Computed values

With PBEsol+U, we obtain for CdTiO3 [Imma] a hole mass (harmonic mean over directions) of 1.689 m_e.

Calculations on FePt2Ni [P4/mmm] (-1% uniaxial strain along [001]) with EAM (force field) yield an energy relative to the unstrained cell of 0.217 meV/atom and a uniaxial stress, positive in tension of -0.525 GPa.

With r2SCAN+rVV10, we obtain for 2H-Te₂W a volume of 25.7 Å³/atom.

Calculations on monoclinic GeN₄SnZn₂ [Pc] (at 7.5 gigapascals) with PBEsol yield a computed band gap of 0.91 eV.

Calculations on a 2D slab of AlTe₄V (ε_biax = +1.6% in plane) with PBE yield a work function of 5.00 eV.

Calculations on Ge with PBEsol yield a Poisson's ratio (Hill average) of 0.212, a Vickers hardness (empirical estimate) of 7.249 GPa, a longitudinal speed of sound in a polycrystal of 4.988 km/s, a transverse speed of sound in a polycrystal of 3.015 km/s and an elastic Debye temperature of 349.7 K. Experiment gives it a Poisson's ratio of 0.27 (298 K), a Knoop hardness of 7.85 GPa (diamond, 298 K), a longitudinal speed of sound of 5.41 km/s, a transverse speed of sound of 3.1 km/s (293 K) and a Debye temperature of 373 K (calorimetric).

Calculations on monoclinic GaN₈ScY₆ [C2/m] with PET-OMat-S (machine-learned potential) yield a volume of 13.8 Å³/atom.

Calculations on orthorhombic GeSiTaTi [Pmmm] with WC yield a density of states within about 0.2 eV of the Fermi level of 0.482 states/eV per atom.

With r2SCAN, we obtain for rhombohedral Co₂NiRuSi₈ [R3m] (at 5 gigapascals) a change in volume of -2.461 %.

With HSE06@PBE, we obtain for orthorhombic Ge₃HfO₈ [Cmmm] a computed band gap of 3.75 eV.

With PBEsol, we obtain for hcp Re [P6₃/mmc] a resistivity times mean free path, ρλ (in the basal plane) of 6.859 10⁻¹⁶ Ω m² and a resistivity times mean free path, ρλ (along c) of 4.490 10⁻¹⁶ Ω m².

With rSCAN, we obtain for paraelectric LiNbO₃ (remark: doubtful: it includes the strain energy of another functional's geometry) a formation energy of -2.69 eV/atom. As measured, LiNbO3 (R3c) has a formation enthalpy of -1338 kJ/mol.

With PBE, we obtain for hexagonal BiLi₆P [P-6m2] (-0.75% isotropic strain within the (0001) plane) a computed band gap of 0.16 eV.

With PBE0@PBE, we obtain for rutile-type O₂Si a computed smallest direct gap of 8.256 eV. Measurements on O2Si (P42/mnm) find an optical gap of 8.75 eV (single crystal, 290 K, optical absorption threshold).

Calculations on orthorhombic GeHf₂O₆ [C222] with PBEsol yield a volume of 21.7 Å³/atom.

With PET-MAD-S 1.6 (machine-learned potential), we obtain for trigonal N₃Sc₂Y [P-3m1] a shear modulus (Hill average) of 144.1 GPa, a Young's modulus (Hill average) of 337.4 GPa, an elastic constant C11 of 355.5 GPa, an elastic constant C12 of 78.66 GPa, an elastic constant C13 of 72.24 GPa and an elastic constant C33 of 382.0 GPa.